Within r2SCAN+rVV10, TaTi2SiC4 [P3m1] is found to have a calculated band gap of 0.00 eV. Sb2Te3 [Cm, No. 8] was studied in HSE06+D3(BJ), where its calculated band gap equals 0.28 eV. Experimentally, Sb2Te3 (phase not stated) has a band gap of 0.3 eV (approximate value, p-type). CCo3In [Pm-3m, No. 221] was studied in r2SCAN+rVV10, where its calculated band gap equals 0.00 eV. CaGe2PdPt [I-4m2, No. 119] was studied in HSE06, where its calculated band gap equals 0.00 eV. Au2GaInS4 [I-4, No. 82] was studied in PBEsol, where its calculated band gap equals 0.00 eV. SSeSn [I212121, No. 24] (keeping the GeSSe lattice) was studied in HSE06, where its calculated band gap equals 2.50 eV. Experiment gives SSeSn (alloy, P-3m1) a band gap of 1.59 eV (nanostructure, diffuse reflectance). Within LDA (VWN), Ni5SbTe2 [I4/mmm, No. 139] (at a pressure of 8 GPa) is found to have a calculated band gap of 0.00 eV. Within B3PW91, FLa2O4Tl [C2/m, No. 12] is found to have a calculated band gap of 3.21 eV. BaO3Sb [C2/m, No. 12] was studied in HSE06, where its calculated band gap equals 1.61 eV. Experiment gives BaO3Sb (breathing-distorted cubic perovskite, Fm-3m) a smallest direct gap of 2.54 eV (powder, 300 K, diffuse reflectance spectroscopy). Within PBEsol, BiMg3N [Pm-3m, No. 221] (at a pressure of 20 GPa) is found to have a calculated band gap of 0.91 eV. Ir2SSe5Zr [Cm, No. 8] was studied in optB86b-vdW, where its calculated band gap equals 0.00 eV. Within r2SCAN+rVV10, La4O4TeS [Cmmm] is found to have a calculated band gap of 2.79 eV. Ba2I2MgSe2 [I4/mmm, No. 139] was studied in DD-RSH-CAM+SOC, where its calculated band gap equals 3.25 eV. Within DD-RSH-CAM, Al5N6Sc [P-4m2, No. 115] is found to have a calculated band gap of 4.63 eV. Within r2SCAN0, Mg2S4SeZn3 [R3m, No. 160] is found to have a calculated band gap of 4.00 eV. Within HSE06, CN2VZr2 [Cm, No. 8] is found to have a calculated band gap of 0.00 eV. Within HISS, InIr2Sc [Fm-3m, No. 225] is found to have a calculated band gap of 0.00 eV. Within M06-SX, Br2Ca [Fm-3m, No. 225] is found to have a calculated band gap of 5.19 eV. Hf2N4Ta3 [P-3m1, No. 164] (keeping the Hf2Zr3N4 lattice) was studied in PBEsol, where its calculated band gap equals 0.00 eV. Within MN15-L, Ca2F6Sr [P-31m, No. 162] (ε_biax = +1.6% in the (0001) plane, all other strains zero) is found to have a calculated band gap of 6.19 eV. Within CAM-B3LYP, AlGa2Li3O6 [C2/m, No. 12] is found to have a calculated band gap of 9.86 eV. AlAu2BaGe [F222, No. 22] was studied in HSE12s, where its calculated band gap equals 0.00 eV. Ge2NbTaZr2 [Immm, No. 71] (under biaxial strain of +3% in the (001) plane) was studied in HISS, where its calculated band gap equals 0.00 eV. Within GW (G0W0 from HSE06), AlAsO4 [Cmcm, No. 63] (keeping the AlPO4 lattice) is found to have a calculated band gap of 6.97 eV.